Computed values

With r2SCAN, we obtain for the Ge2 Zn2 Zr1 (001) surface [Cmcm] (9.5 Å film) a calculated band-gap energy of 0.00 eV. Calculations on the Cd5 S3 Te2 (11-20) surface [R3m] (6.4 Å film) with HISS yield a calculated band-gap energy of 2.68 eV. When CdS0.6Te0.4 (alloy) is measured, the optical gap is 1.54 eV (film, direct allowed transition, Tauc plot). With MN15, we obtain for Ca1 Cd1 Cu4 Si2 Te8 [Amm2] a calculated band-gap energy of 2.52 eV. With HSE06, we obtain for a (100) film of Al4 Co1 Cu2 (about 12 Å thick (on the ordered crystal's own axes)) a calculated band-gap energy of 0.00 eV. With HSE06, we obtain for SrMgIrO6 [P312] a calculated band-gap energy of 0.00 eV. With HSE06, we obtain for the Bi1 Cl1 Mn1 S2 (010) surface [Pnma] (7.7 Å film) (remark: not the ground state) a calculated band-gap energy of 2.60 eV. Calculations on RbKMgH4 [I4mm] with r²SCAN+rVV10 yield a calculated band-gap energy of 3.86 eV. Calculations on the Ru1 V7 (100) surface [I4/mmm] (10.5 Å film) with HSE06 yield a calculated band-gap energy of 0.00 eV. Calculations on the (11-20) surface of SrPtAs [P-6m2] (10.6 Å film) with r²SCAN+SOC yield a calculated band-gap energy of 0.00 eV. Experimentally, bulk SrPtAs (P63/mmc) has a band gap of 0 eV (a metal, no gap). With optB88-vdW, we obtain for Ge1 Mo1 Si1 [Cmmm] a calculated band-gap energy of 0.00 eV. With r²SCAN+D3(BJ)-ATM, we obtain for MgPt5Al2 [I4/mmm] a calculated band-gap energy of 0.00 eV. With HSE06, we obtain for the Lu1 O4 P1 (001) surface [I41/a] (11.0 Å film) a calculated band-gap energy of 6.70 eV. In the lab, bulk Lu1 O4 P1 (I41/amd) shows a band gap of 8.3 eV. With r2SCAN, we obtain for the Ga3 Ge2 Ni1 Sc3 (10-10) surface [P-62m] (5.7 Å film) a calculated band-gap energy of 0.00 eV. Calculations on the (11-20) surface of Y4C2Te [R-3m] (7.4 Å film) with r2SCAN yield a calculated band-gap energy of 0.00 eV. With PBEsol, we obtain for the Ca1 Cl6 Cs1 Sb1 (11-20) surface [P312] (14.0 Å film) a calculated band-gap energy of 3.25 eV. Calculations on Ga1 In1 S5 Te1 [P1] with HSE06 yield a calculated band-gap energy of 2.86 eV.